First-principles data

Crystal & Symmetry & System & Theory & Remark & Result & experiment \\
\hline
L10 FePt & P4/mmm & under biaxial strain of +0.5% in the (001) plane & DFT-r2SCAN & - & density of states within about 0.2 eV of the Fermi level 0.634 states/eV per atom; mean Fermi velocity 5.182 10⁵ m/s; spin polarisation near the Fermi level -58.32 %; largest spin moment on one atom 3.263 μB; energy relative to the unstrained cell 0.433 meV/atom; mean in-plane stress, positive in tension 1.309 GPa & FePt (P4/mmm): ordered moment = 2.8 μB (for Fe, by neutron diffraction, on a bulk sample) \\
LaCu$_{2}$Ge$_{2}$ & I4/mmm & - & DFT-PBEsol & - & density of states within about 0.2 eV of the Fermi level 0.280 states/eV per atom; Drude plasma energy (mean over directions) 5.063 eV; Drude plasma energy (in the basal plane) 4.925 eV; Drude plasma energy (along c) 5.329 eV; resistivity times mean free path, ρλ (mean over directions) 14.90 10⁻¹⁶ Ω m²; resistivity times mean free path, ρλ (in the basal plane) 16.41 10⁻¹⁶ Ω m² & - \\
AsNbS4 & P-6m2 & - & r2SCAN+rVV10 & - & density of states within about 0.2 eV of the Fermi level 0.635 states/eV per atom & - \\
Hg2AsF & P-6m2 & +1.5% biaxial strain in the (0001) plane & AM05 & - & density of states within about 0.2 eV of the Fermi level 0.293 states/eV per atom; mean Fermi velocity 5.658 10⁵ m/s & - \\
PbPtCo2O4 & P2/m & - & RPBE & - & density of states within about 0.2 eV of the Fermi level 0.245 states/eV per atom & - \\
Ga2AlP3 & P-3m1 & on the lattice of In2AlP3 & DFT-PBE & - & density of states within about 0.2 eV of the Fermi level 0.594 states/eV per atom & - \\
AgPd & P3m1 & under biaxial strain of -2.4% in the (11$\bar{2}$0) plane & AM05 & doubtful & density of states within about 0.2 eV of the Fermi level 0.688 states/eV per atom & - \\
MgSiAs$_{2}$ & P3m1 & - & DFT (LDA) & - & density of states within about 0.2 eV of the Fermi level 0.247 states/eV per atom; mean Fermi velocity 3.027 10⁵ m/s & - \\
ZrCd2 & I4/mmm & +3% biaxial strain in the (001) plane, other dimensions held & DFT-PBE & - & density of states within about 0.2 eV of the Fermi level 0.719 states/eV per atom; mean Fermi velocity 4.778 10⁵ m/s; energy relative to the unstrained cell 19.16 meV/atom; mean in-plane stress, positive in tension 4.286 GPa & - \\
HfTa$_{2}$TiSi$_{4}$ & Pmmm & pressure: 5 GPa & DFT-PBE & - & density of states within about 0.2 eV of the Fermi level 0.452 states/eV per atom & - \\
TiSnS$_{2}$Se$_{2}$ & P2/m & same cell size and shape as TiPtS$_{2}$Se$_{2}$ & PBE+D3(BJ) & - & density of states within about 0.2 eV of the Fermi level 0.206 states/eV per atom & - \\
β-Sn & - & under biaxial strain of +3% in the (001) plane, other dimensions fixed & TPSS & - & density of states within about 0.2 eV of the Fermi level 0.519 states/eV per atom; mean Fermi velocity 12.34 10⁵ m/s; energy relative to the unstrained cell 17.74 meV/atom; mean in-plane stress, positive in tension 3.133 GPa & - \\